{"compound": "cesium tribromide (CsBr3)", "space_group": "R-3m", "method": "DFT-LDA", "remark": "doubtful: it includes the strain energy of another functional's geometry", "ΔEf [eV/atom]": -1.2, "experimental value": "CsBr3 (Pnma): formation enthalpy = -432.6 kJ/mol (298.15 K, National Bureau of Standards evaluation of measurements)"}
{"compound": "CrNb5W4", "space_group": "P4/mmm", "method": "GGA-PBEsol", "near-Fermi-level density of states (DOS, window half-width ≈ 0.2 eV) [states/eV per atom]": 0.717}
{"compound": "Mg2GeSiO6", "space_group": "Cc", "system": "+2.4% uniaxial strain along [001]", "method": "GGA-PBEsol", "theoretical E_gap [eV]": 3.2}
{"compound": "Mn2CrSnS6", "space_group": "R3", "method": "GGA-PBEsol", "volume [A^3/atom]": 18}
{"compound": "cementite-type nickel carbide", "method": "rSCAN", "near-Fermi-level density of states (DOS, window half-width ≈ 0.4 eV) [states/eV per atom]": 0.639}
{"compound": "Ag3P11", "space_group": "Cm", "method": "PET-OMat-S (machine-learned potential)", "volume [A^3/atom]": 21, "experimental value": "volume = 20.31 Å³/atom (diffraction)"}
{"compound": "ScIn3N4", "space_group": "Pm-3m", "method": "GGA-PBEsol", "B0 [GPa]": 186}
{"compound": "CoH6KZn", "space_group": "P312", "system": "keeping the RbZnCoH6 lattice", "method": "HSEsol", "theoretical minimum direct band gap [eV]": 3.890}